DFT results

1. lead bromide (Cmce, No. 64), two-dimensional (2D) nanosheet, 1 monolayer: LAK calculated smallest direct gap 3.791 eV [observed: bulk PbBr2 (Pnma): band gap 4.1 eV (8 K, two-photon excitation spectroscopy)]
2. YScInN3, (010) film, about 7 Å thick (on the ordered crystal's own axes): LDA calculated smallest direct gap 1.301 eV
3. orthorhombic perovskite strontium zirconate (Pnma, No. 62), (100) surface plane, thickness t = 8.7 Å: HSE06@PBE (remark: doubtful: a single step from semilocal orbitals may not be sound here) calculated smallest direct gap 5.279 eV
4. AlGa2PAs2 (Imm2, No. 44): HSE06@PBE calculated smallest direct gap 1.840 eV
5. BiSbSe2Te (R3m, No. 160), two-dimensional (2D) nanosheet, 2 ML: HSE06 calculated smallest direct gap 1.096 eV [observed: bulk BiSbSe2Te (tetradymite solid solution, R-3m): band gap 0.3 eV (77 K, scanning tunneling spectroscopy)]
6. ordered Si0.5Ge0.5C (P-4m2, No. 115), (100) surface plane, H-terminated 4.7 Å slab: SCAN calculated smallest direct gap 3.231 eV
7. tetradymite-type Bi2Se2Te: PBE+D3(BJ) calculated smallest direct gap 0.508 eV [observed: Bi2Se2Te (alloy, R-3m): band gap 0.25 eV (ARPES at 10-80 K)]
8. WMoSe4 (Pmma), sheet, 1 layer: PBE0@PBE calculated smallest direct gap 2.779 eV [observed: bulk WMoSe4 (alloy, P63/mmc): smallest direct gap 1.56 eV (optical absorption at room temperature)]
9. reidite (ZrSiO4) (I41/a): r2SCAN calculated smallest direct gap 4.832 eV
10. cubic cesium hexafluoroaluminate (Fm-3m, No. 225), (110) surface plane, thickness t = 6.5 Å: PBE0@PBE calculated smallest direct gap 7.514 eV
11. Ge3SSeTe (Cm), (010) surface, 6.0 Å film: r2SCAN calculated smallest direct gap 1.011 eV
12. Li3AlGa2S3Se3 (Cm), (010) surface, 5.5 Å film: PBEsol calculated smallest direct gap 1.536 eV
13. KCdCl3 (Pnma), (010) surface, 8.1 Å film: HSE06 calculated smallest direct gap 5.070 eV
14. delafossite copper indium oxide (R-3m, No. 166), (11-20) surface plane, thickness t = 5.0 Å: HSE06 calculated smallest direct gap 1.360 eV
15. beta-tin nitride: HSE06@PBE calculated smallest direct gap 1.310 eV [observed: Sn3N4 (Fd-3m): band gap 1.6 eV (powder, soft X-ray absorption and emission spectroscopy)]
16. zinc-blende hafnium carbide (F-43m, No. 216), (110) surface plane, thickness t = 7.1 Å: HSE06@PBE calculated smallest direct gap 1.052 eV
17. thallium gallium telluride (I4/mcm, No. 140): HSE06@PBE calculated smallest direct gap 0.921 eV
18. zinc-blende cadmium sulfide, (110) surface plane, thickness t = 8.4 Å: PBE calculated smallest direct gap 1.668 eV [observed: bulk CdS (zincblende, F-43m): band gap 2.4 eV (300 K, direct)]
19. dicesium trisulfide (Cmc21, No. 36), (100) surface plane, thickness t = 7.6 Å: PBEsol calculated smallest direct gap 1.693 eV
20. rock-salt calcium telluride, (001) surface plane, thickness t = 15.7 Å: HSE06 calculated smallest direct gap 2.451 eV
21. SnZnSe2 (R3m, No. 160): r2SCAN calculated smallest direct gap 0.820 eV
22. 3R-tungsten disulfide (R3m, No. 160), two-dimensional (2D) nanosheet, 2 ML: PBE calculated smallest direct gap 1.843 eV [observed: bulk WS2 (3R, R3m): smallest direct gap 2.06 eV (77 K, A exciton transition energy, exciton binding not added)]
23. rutile GeO2 (P42/mnm): HSE06@PBE calculated smallest direct gap 2.956 eV [observed: band gap 4.68 eV (rutile)]
24. ordered In0.5Ga0.5P0.5As0.5 (R3m, No. 160): HSE06 calculated smallest direct gap 0.479 eV
25. InGaSeTe (R3m), sheet, 2 layers: PBE+D3 calculated smallest direct gap 1.103 eV
26. Si2Ge2H, two-dimensional (2D) nanosheet, Br substituted for the outermost H atoms: r2SCAN calculated smallest direct gap 0.772 eV
27. In3PAs2 (P3m1, No. 156), (11-20) surface plane, thickness t = 6.4 Å: HSE06 calculated smallest direct gap 1.400 eV [observed: bulk In3PAs2 (alloy, F-43m): band gap 0.7 eV (0 K, transmission edge and photoluminescence)]
28. Ge3H, two-dimensional (2D) nanosheet, Br substituted for the outermost H atoms: PBE (remark: doubtful: the gap is so narrow that the bands may be crossed or inverted) calculated smallest direct gap 0.030 eV
29. ordered Ga0.6Al0.4As0.8Sb0.2 (Imm2, No. 44), (010) surface plane, thickness t = 8.3 Å: PBE0 calculated smallest direct gap 2.285 eV
30. Pb2SnSe3 (P-3m1, No. 164): HSE06 calculated smallest direct gap 0.463 eV [observed: Pb2SnSe3 (alloy, Fm-3m): band gap 0.1 eV (film, doped, 2 K, infrared Landau-level magneto-spectroscopy)]
31. potassium thioantimonate (I-43m, No. 217), (001) surface plane, thickness t = 7.7 Å: PW91 calculated smallest direct gap 2.304 eV
32. gallium arsenide, (110) surface plane, thickness t = 8.1 Å: WC+SOC calculated smallest direct gap 1.125 eV [observed: bulk GaAs (sphalerite, F-43m): band gap 1.42 eV (298 K)]